DFT results

We ran PBEsol on the (100) surface of TlSe-type KInS2 (I4/mcm) (15.4 Å film) and found that its electron affinity is 3.8 eV. We ran MACE-MPA-0 (machine-learned potential) on the (110) face of Fe3Co2Pt4Ni (No. 25) (slab thickness = 4.3 Å) (remark: doubtful) and found that its surface energy is 1.7 J/m². We ran LDA on Hf substituting for Nb (Hf_Nb) in fergusonite LaNbO4 (sublattice concentration 1/4) (remark: doubtful: it includes the strain energy of another functional's geometry) and found that its substitution energy is 0.5 eV. When Zn2Au10Ga9Sb9 (P3) (far pair) is calculated with PBEsol (remark: doubtful: the reference from which the result counts may be unsound), the interaction energy of the pair (negative for attraction) is -0.124 eV. When Hf2TiTe6 (No. 162) is calculated with r2SCAN-L (remark: doubtful: it includes the strain energy of another functional's geometry), the energy of mixing from TiTe2 and HfTe2 in the P-3m1 structure is 9.536 meV/atom. We ran PBEsol+DMFT on Ir7Ni (No. 225) and found that its largest lasting moment of a d shell in the paramagnet is 0.319 μB and its largest instantaneous moment of a d shell is 1.036 μB. When MgPd5AlGa (No. 42) is calculated with r2SCAN, the volume is 15 Å³ per atom. We ran r2SCAN on La2GeS5 (Pbam) and found that its volume is 22 Å³ per atom. Experiment gives La2GeS5 (P21/c) a volume of 23.47 Å³/atom (diffraction).